PBE run on potassium tetraborate (K2B4O7) in P-1, #2 finished: enthalpy of formation = -2.39 eV atom⁻¹; vs measured: K2B4O7 (phase not stated): formation enthalpy -3326.3 kJ/mol (298 K)
PBE run on barium manganite (BaMnO3) in P6_3mc, #186 finished: enthalpy of formation = -2.31 eV atom⁻¹
vdW-DF3-opt2 run on B2 LaMg in Pm-3m, #221 finished: enthalpy of formation = -0.10 eV atom⁻¹; vs measured: formation enthalpy -5.7 kcal/mol (298 K)
PBEsol run on CoB in Pnma finished: enthalpy of formation = -0.48 eV atom⁻¹
HSE06+D3 run on rock-salt KCl in Fm-3m finished: enthalpy of formation = -2.25 eV atom⁻¹; vs measured: formation enthalpy -436.7 kJ/mol (cubic)
r2SCANh run on cotunnite-type SnCl2 in Pnma finished: enthalpy of formation = -1.13 eV atom⁻¹; vs measured: formation enthalpy -325 kJ/mol (298 K)
LAK run on YAu3 in Pmmn, #59 finished: enthalpy of formation = -0.71 eV atom⁻¹
RPBE run on Th2Se5 in Pbcn, #60 finished: enthalpy of formation = -1.44 eV atom⁻¹
rVV10 run on Hg2SO4 in P2/c finished: enthalpy of formation = -0.96 eV atom⁻¹; vs measured: formation enthalpy -740 kJ/mol (298.15 K, CODATA evaluation of measurements)
MS2 run on calcium carbide (CaC2) in I4/mmm, #139 finished: enthalpy of formation = -0.04 eV atom⁻¹; vs measured: formation enthalpy -59.8 kJ/mol, or -0.207 eV/atom (C11, 298 K)
r2SCAN+D4 run on C15 ZrFe2 in Fd-3m finished: enthalpy of formation = -0.20 eV atom⁻¹; vs measured: formation enthalpy -75 kJ/mol (give or take 0.021, at 298 K, from a review of thermodynamic studies)
r2SCAN run on hexagonal lanthanum bromide in P6_3/m, #176 finished: enthalpy of formation = -2.30 eV atom⁻¹; vs measured: formation enthalpy -218.7 kcal/mol